| Compound | Space group | Case | Theory | Remark | Result | experiment |
|---|---|---|---|---|---|---|
| orthorhombic Na2SeO4 | Fddd | - | DFT-HSE06 | - | calculated smallest direct band-gap energy E_g,dir 5.75 eV; calculated energy gap including spin-orbit interaction 5.70 eV; theoretical density 3.18 g/cm³; ΔE vs. competing phases -140 meV atom⁻¹ | density = 3.21 g/cm³ (290 K) |
| trigonal ordered CdTe0.8Se0.2 | P3m1 | - | DFT-HSE06 | - | calculated smallest direct band-gap energy E_g,dir 1.17 eV | CdTe0.8Se0.2 (alloy, F-43m): band gap = 1.43 eV (photoluminescence) |
| monoclinic In2SiO5 | C2/c | - | PBE0 | - | calculated smallest direct band-gap energy E_g,dir 4.27 eV; calculated energy gap including spin-orbit interaction 4.24 eV; theoretical density 5.63 g/cm³; ΔE vs. competing phases 17 meV atom⁻¹ | - |
| orthorhombic PbAl2S4 | Cccm | - | DFT-HSE06 | - | calculated smallest direct band-gap energy E_g,dir 3.49 eV | - |
| triclinic Tl2Cu3(SeO3)6 | P-1 | - | r2SCAN+U | - | calculated smallest direct band-gap energy E_g,dir 2.19 eV; calculated energy gap including spin-orbit interaction 2.09 eV | - |
| cubic Cs2SnBr6 | Fm-3m | - | DFT-HSE06 | - | calculated smallest direct band-gap energy E_g,dir 2.71 eV; theoretical density 4.14 g/cm³; ΔE vs. competing phases -59 meV atom⁻¹ | - |
| tetragonal CuGa3As2Se2 | P-4m2 | - | DFT-HSE06 | - | calculated smallest direct band-gap energy E_g,dir 0.97 eV | - |
| monoclinic Tl3CuBr6 | P21/c | - | DFT-HSE06 | - | calculated smallest direct band-gap energy E_g,dir 0.42 eV | - |
| HgZn2Te3 | Cc | - | DFT-HSE06 | - | calculated smallest direct band-gap energy E_g,dir 1.36 eV | - |
| orthorhombic Y2W3O12 | - | - | DFT-HSE06 | - | calculated smallest direct band-gap energy E_g,dir 6.27 eV; theoretical density 4.24 g/cm³; ΔE vs. competing phases -62 meV atom⁻¹ | density = 4.4 g/cm³ |
| hexagonal Er3CuGeS7 | P63 | - | DFT-HSE06 | 4f levels left out | calculated smallest direct band-gap energy E_g,dir 2.79 eV; calculated energy gap including spin-orbit interaction 2.78 eV | - |
| spinel CdAl2S4 | - | - | DFT-HSE06 | - | calculated smallest direct band-gap energy E_g,dir 3.54 eV; calculated energy gap including spin-orbit interaction 3.49 eV | CdAl2S4 (I-4): optical gap = 3.94 eV (assuming a direct transition, at 85 K, from optical transmittance and reflectance, on a single crystal); CdAl2S4 (tetragonal, I-4): band gap = 4.2 eV (approximate) |
| trigonal Na2CdS2 | P3m1 | - | DFT-HSE06 | - | calculated smallest direct band-gap energy E_g,dir 2.01 eV; calculated energy gap including spin-orbit interaction 2.00 eV | - |
| CdGa4As4S | R3m | - | HSE06+D3 | - | calculated smallest direct band-gap energy E_g,dir 1.47 eV; theoretical density 5.34 g/cm³; ΔE vs. competing phases 10 meV atom⁻¹ | - |
| smirnite (Bi2O2(TeO3)) | - | - | DFT-HSE06 | - | calculated smallest direct band-gap energy E_g,dir 3.36 eV; calculated energy gap including spin-orbit interaction 3.25 eV | band gap = 3.21 eV |
| Na3BiO4 | P2/c | - | DFT-HSE06 | - | calculated smallest direct band-gap energy E_g,dir 2.85 eV; theoretical density 5.45 g/cm³; ΔE vs. competing phases -62 meV atom⁻¹ | band gap = 2.61 eV (monoclinic, powder) |
| orthorhombic ZnAlON | Pca21 | - | r2SCANh | - | calculated smallest direct band-gap energy E_g,dir 3.53 eV; theoretical density 4.64 g/cm³; ΔE vs. competing phases 7 meV atom⁻¹ | - |
| monoclinic AlV3O9 | C2/c | - | DFT-HSE06 | - | calculated smallest direct band-gap energy E_g,dir 3.90 eV | - |
| rhombohedral Li2ZnMnF6 | R-3 | - | DFT-HSE06 | - | calculated smallest direct band-gap energy E_g,dir 5.27 eV | - |
| wurtzite MgO | P63mc | - | DFT-HSE06 | - | calculated smallest direct band-gap energy E_g,dir 5.15 eV; theoretical density 2.84 g/cm³; ΔE vs. competing phases 94 meV atom⁻¹ | MgO (magnesia, Fm-3m): band gap = 7.8 eV; MgO (rock salt, Fm-3m): density = 3.579 g/cm³ (293 K, bulk density) |
| trigonal Ag2InGaO4 | P-3m1 | - | DFT-r2SCAN | - | calculated smallest direct band-gap energy E_g,dir 1.71 eV | - |
| tetragonal SmVO4 | I41/amd | - | DFT-HSE06 | 4f levels left out | calculated smallest direct band-gap energy E_g,dir 4.51 eV; calculated energy gap including spin-orbit interaction 4.51 eV | - |
| BaNd2ZnS5 | I4/mcm | - | DFT-HSE06 | 4f levels left out | calculated smallest direct band-gap energy E_g,dir 2.07 eV | - |
| hexagonal BaSb2O(BO3)2 | P63/m | - | r2SCAN+rVV10 | - | calculated smallest direct band-gap energy E_g,dir 3.12 eV | - |
| monoclinic LiAsO3 | C2/c | - | DFT-r2SCAN | - | calculated smallest direct band-gap energy E_g,dir 4.22 eV | - |
| monoclinic KAgHfTe3 | P21/m | - | DFT-HSE06 | - | calculated smallest direct band-gap energy E_g,dir 0.79 eV | - |
| orthorhombic CaC2O4 | Pmna | - | DFT-HSE06 | - | calculated smallest direct band-gap energy E_g,dir 4.99 eV | - |
| monoclinic KPO3 | P21/c | spin-unpolarized | DFT-HSE06 | - | calculated smallest direct band-gap energy E_g,dir 6.88 eV; theoretical density 2.30 g/cm³ | KPO3 (phase not stated): density = 2.39 g/cm³ |
| rhombohedral Bi2S3 | R-3m | - | DFT-HSE06 | - | calculated smallest direct band-gap energy E_g,dir 1.34 eV | Bi2S3 (Pnma): smallest direct gap = 1.7 eV (electrodeposited film) |
| monoclinic CaGeSe2 | Pm | - | DFT-HSE06 | - | calculated smallest direct band-gap energy E_g,dir 1.14 eV | - |
| orthorhombic Mg2ZnTe2S | Cmc21 | - | DFT-HSE06 | - | calculated smallest direct band-gap energy E_g,dir 3.15 eV; theoretical density 3.94 g/cm³; ΔE vs. competing phases 68 meV atom⁻¹ | - |
| cubic Ba2CePtO6 | Fm-3m | - | DFT-HSE06 | - | calculated smallest direct band-gap energy E_g,dir 3.23 eV | - |